Calculated properties

Formula  Space group  Case  Theory  Remark  Result  experimental value
MgCuNi2C  P4/mmm  -  PET-OMat-S (machine-learned potential)  -  softest optical mode frequency at q = 0 (negative if unstable) 113.8 cm-1  -
Ba4SrAu2S7O  Cm  +3% biaxial strain in the (100) plane, other dimensions held  DFT (PBEsol)  -  calculated band gap Eg 0.28 eV  -
V5Al  Cmmm, #65  -  DFT (PBEsol)  -  elastic-constant Debye temperature TD 465.3 K  -
AuGaI4  I-4, #82  same cell size and shape as AgGaI4  HSE06 hybrid DFT  -  calculated band gap Eg 2.92 eV  -
NbPt2S3Se3  P3m1, #156  -  rVV10  -  C33 38.87 GPa; C44 19.88 GPa; Poisson's ratio (Hill) 0.248  -
PbGe5  P-4m2, #115  -  r2SCAN meta-GGA  metallic, and in good metals electrons carry most of the heat; the lattice part leaves out scattering by electrons, so may be too high  softest optical mode frequency at q = 0 (negative if unstable) 27.54 cm-1; orientation-averaged phonon thermal conductivity at 300 K 11.27 W/m-K; κL perpendicular to c at 300 K 13.96 W/m-K; κph ∥ c at 300 K 5.895 W/m-K; κl,avg (300 K, no isotope scattering) 11.97 W/m-K  -
CaNi4GeP2  P4/mmm  -  r2SCAN meta-GGA  -  mean density of states in a window of roughly ±0.2 eV centred on EF 0.583 states/eV per atom  -
SrCaRu2Ge2  P4mm, #99  -  PET-OMAD-S (machine-learned potential)  -  E_form -0.52 eV atom⁻¹  -
ZnGePAs  R3m, #160  -  DFT (PBEsol)  -  cell volume per atom 21.1 Å^3/atom  -
SrAuSn2Si  I4mm, #107  -  HSE12s  without LO-TO splitting  highest Γ-point phonon frequency 328 cm-1  -
Sr2CuZn  R3m, #160  -  rVV10  -  softest optical mode frequency at q = 0 (negative if unstable) 68.21 cm-1  -
WVGe2Si2  Amm2, #38  -  DFT-LDA  -  mean density of states in a window of roughly ±0.2 eV centred on EF 0.352 states/eV per atom  -
ZnSnF6  R-3, #148  -  AM05  doubtful: it relaxed to a cell whose proportions differ from the given one's by over 8%  cell volume per atom 12.8 Å^3/atom  volume = 13.55 Å³/atom (diffraction)
ZrCuSi2  P4/nmm  -  r2SCAN meta-GGA  -  ρ 5.662 g cm⁻³; mean nearest-neighbor separation 2.534 angstrom; cell length a 3.686 angstrom; c-axis length 9.105 angstrom; mean distance between the zirconium site and the 12 closest atoms 2.872 angstrom  -
Hf2TiAl  Fm-3m, #225  -  PET-OMat-S (machine-learned potential)  -  E_form -0.10 eV atom⁻¹  -
GaBP2  P-4m2, #115  uniaxial strain ∥ [100]: -0.8%  DFT-LDA  doubtful: the gap is so narrow that the bands may be crossed or inverted  calculated Eg^dir 0.494 eV  -